bct Pa: calculated and measured properties

Bulk modulus
- measured: 118 GPa (Pa-I, body-centered tetragonal, 298 K, isothermal, Birch-Murnaghan fit, high-pressure X-ray diffraction)
- calculated, r2SCAN+SOC: 99.77 GPa
- calculated, r2SCAN meta-GGA: 100 GPa
- calculated, PET-OMat-S (machine-learned potential): 85.28 GPa
- calculated, DFT (PBEsol): 108.8 GPa

Volume
- measured: 24.94 Å³/atom (diffraction)
- calculated, r2SCAN+SOC: 24.68 Å³/atom
- calculated, PET-OMat-S (machine-learned potential): 24.73 Å³/atom
- calculated, DFT (PBEsol): 23.42 Å³/atom
- calculated, r2SCAN meta-GGA: 24.48 Å³/atom

Band gap
- measured: 0 eV (a metal, no gap)
- calculated, DFT (PBEsol): 0.00 eV
- calculated, AM05+SOC: 0.00 eV
- calculated, r2SCAN+SOC: 0.00 eV
- calculated, r2SCAN meta-GGA: 0.00 eV